DFT results

GGA-PBEsol gives cubic TiWRuAl in F-43m a mean atomic volume of 14.8 A^3/atom.
r²SCAN gives A15 V3Pt in Pm-3n a mean atomic volume of 13.7 A^3/atom. As measured, it has a volume of 13.95 Å³/atom (diffraction).
GGA-PBEsol predicts that zinc-blende CdTe in F-43m has a mean atomic volume of 34.2 A^3/atom. As measured, CdTe (F-43m) has a volume of 34.01 Å³/atom (diffraction).
DFT-LDA gives rhombohedral BaHgO2 in R-3m a mean atomic volume of 21.9 A^3/atom. In experiments on BaHgO2 (P6322), the volume is 20.59 Å³/atom (diffraction).
GGA-PBEsol predicts that rock-salt ScN in Fm-3m (-3.6% biaxial strain in the (001) plane) has a mean atomic volume of 10.5 A^3/atom. Experiment gives unstrained ScN (Fm-3m) a volume of 10.94 Å³/atom (diffraction).
DFT-LDA predicts that tetragonal GeO2 in I4_1/amd has a mean atomic volume of 10.2 A^3/atom. As measured, GeO2 (P42/mnm) has a volume of 9.22 Å³/atom (diffraction).
PET-OMAD-S (machine-learned potential) gives InAl3Sb4 in P-43m a mean atomic volume of 30.3 A^3/atom.
PET-OMat-S (machine-learned potential) predicts that tetragonal ordered Sc0.5In0.5N in P4/mmm (under an applied pressure of 6 GPa) has a mean atomic volume of 11.9 A^3/atom.
GGA-PBE gives SnSi3 in P-4m2 a mean atomic volume of 23.9 A^3/atom.
rev-vdW-DF2 predicts that rhombohedral AlBNAs in R3m (under an applied pressure of 6 GPa) has a mean atomic volume of 12.1 A^3/atom.
GGA-PBE gives tetragonal BaNi2P2 in I4/mmm a mean atomic volume of 18.6 A^3/atom.
GGA-PBEsol gives trigonal Ti3Ni2 in P-3m1 a mean atomic volume of 14.8 A^3/atom.
PET-OMAD-S (machine-learned potential) gives rhombohedral AgInSe2 in R-3m a mean atomic volume of 21.7 A^3/atom. Measurements on AgInSe2 (I-42d) find a volume of 27.27 Å³/atom (diffraction).
PET-OMAD-S (machine-learned potential) predicts that zinc-blende Sn0.5Ge0.5 ((001) biaxial strain, ε = -3%) has a mean atomic volume of 27.7 A^3/atom.
DFT-LDA predicts that orthorhombic Sr2Si in Pnma has a mean atomic volume of 30.8 A^3/atom. As measured, Sr2Si (Pnma) has a volume of 33.35 Å³/atom (diffraction).
GGA-PBE gives hexagonal LaPt5 in P6/mmm a mean atomic volume of 19.0 A^3/atom. Experiment gives LaPt5 (P6/mmm) a volume of 18.42 Å³/atom (diffraction).